Computed values

Within HSE, tetragonal copper niobium antimonide CuNb2Sb3 (P-4m2, tetragonal) (uniaxial strain ε = +1.5% along [001]) is found to have a volume of 19.7 Å³ per atom.
monoclinic scandium gallium silicide Sc4Ga3Si5 (Cm, monoclinic) was studied in HSE, where its volume equals 17.3 Å³ per atom.
Within r²SCAN+D3(BJ), In2AlAs2Sb (I-4m2) is found to have a volume of 28.0 Å³ per atom.
Within r²SCAN, PbRuTeO6 (P312) (+1% biaxial strain in the (0001) plane) is found to have a volume of 14.4 Å³ per atom.
Within LDA, alpha-arsenic (uniaxial strain ε = -2% along [11-20]) is found to have a volume of 20.3 Å³ per atom. Experiment gives unstrained As (R-3m) a volume of 21.53 Å³/atom (diffraction).
Within CHGNet 0.3.0 (machine-learned potential), CoSn (Cmcm) (remark: doubtful: it relaxed to a cell whose proportions differ from the given one's by over 8%) is found to have a volume of 16.9 Å³ per atom.
Within MS-B86bl, tetragonal TaCuGeSi (P4/nmm, tetragonal) is found to have a volume of 14.4 Å³ per atom.
Within HSE, rock salt aluminum arsenide is found to have a volume of 18.1 Å³ per atom. In experiments on AlAs (F-43m), the volume is 22.67 Å³/atom (diffraction).
Within GGA-PBEsol, orthorhombic IrPt2Fe intermetallic (Pmmm, orthorhombic) (remark: not the ground state) is found to have a volume of 14.0 Å³ per atom.
rhombohedral Al3B4N7 (R3m, rhombohedral) (under 10 GPa) was studied in r²SCAN, where its volume equals 7.6 Å³ per atom.
tetragonal lanthanum yttrium zirconium oxide LaY2ZrO (P4/mmm, tetragonal) was studied in SevenNet-0 (machine-learned potential) (remark: doubtful: it relaxed to a cell whose proportions differ from the given one's by over 8%), where its volume equals 24.9 Å³ per atom.
Within LDA, ThOHCl (R-3m) is found to have a volume of 16.0 Å³ per atom.
V2NSb (P63/mmc) was studied in PET-OMAD-S (machine-learned potential), where its volume equals 13.0 Å³ per atom.
cubic ZrNi4Sn intermetallic (F-43m, cubic) was studied in MACE-MPA-0 (machine-learned potential), where its volume equals 13.7 Å³ per atom.
Within GGA-PBEsol, monoclinic zinc tungstate (ZnWO4) (P2/c, monoclinic) (uniaxial strain ε = -1.2% along [001]) is found to have a volume of 10.9 Å³ per atom. In experiments on unstrained ZnWO4 (P2/c), the volume is 11.03 Å³/atom (diffraction).
Within r²SCAN, BiTe2 (C2/m) is found to have a volume of 36.8 Å³ per atom.
Within r²SCAN+D4, monoclinic barium calcium oxide Ba2CaO3 (C2/c, monoclinic) is found to have a volume of 20.1 Å³ per atom.
tetragonal ScRu2GeP (I4mm, tetragonal) was studied in GGA-PBEsol, where its volume equals 15.5 Å³ per atom.
orthorhombic niobium titanium carbide NbTiC (Pmmn, orthorhombic) was studied in PET-MAD-S 1.6 (machine-learned potential), where its volume equals 13.5 Å³ per atom.
rhombohedral Sc2MoAl3 intermetallic (R-3m, rhombohedral) was studied in GGA-PBEsol, where its volume equals 17.7 Å³ per atom.
M-type lutetium tantalate (C2/c, monoclinic) was studied in GGA-PBEsol, where its volume equals 11.7 Å³ per atom. As measured, LuTaO4 (P2/c) has a volume of 11.92 Å³/atom (diffraction).
tetragonal ZnAl2SnBi4 intermetallic (I-42m, tetragonal) was studied in GGA-PBEsol, where its volume equals 33.1 Å³ per atom.
ScIrCoGa (F-43m) was studied in BEEF-vdW, where its volume equals 14.6 Å³ per atom.
D03 Fe3Ge (uniaxial strain ε = -1.2% along [111]) was studied in MACE-MPA-0 (machine-learned potential), where its volume equals 11.9 Å³ per atom. Experiment gives unstrained Fe3Ge (P63/mmc) a volume of 12.21 Å³/atom (diffraction).
Within r²SCAN, trigonal Ti2CB (P-3m1, trigonal) is found to have a volume of 10.8 Å³ per atom.
hexagonal ScZrAg4Ga2 intermetallic (P-6m2, hexagonal) was studied in r²SCAN+SOC, where its volume equals 18.7 Å³ per atom.
Within PET-OMat-S (machine-learned potential), Li4CaN2 (R-3m) is found to have a volume of 12.3 Å³ per atom.
trigonal Fe2PdAl3 intermetallic (P-3m1, trigonal) was studied in HSE (remark: doubtful: a missing or small moment may come from starting with too little spin, or none), where its volume equals 12.2 Å³ per atom.
Within PET-OMat-S (machine-learned potential), tetragonal magnesium gallium telluride MgGa2Te4 (P-42m, tetragonal) is found to have a volume of 33.3 Å³ per atom.
Within HSE12, tetragonal Ta3ZrW2 intermetallic (P4/mmm, tetragonal) is found to have a volume of 18.0 Å³ per atom.
Within HISS, trigonal ditantalum silicide (Ta2Si) (P-3m1, trigonal) (-1% (10-10) biaxial strain) is found to have a volume of 17.3 Å³ per atom.
Within rMS-RPBEl, NbRu2Al (Fm-3m) (-1.6% uniaxial strain along [001]) is found to have a volume of 14.5 Å³ per atom. Experiment gives unstrained NbRu2Al (Fm-3m) a volume of 14.43 Å³/atom (diffraction).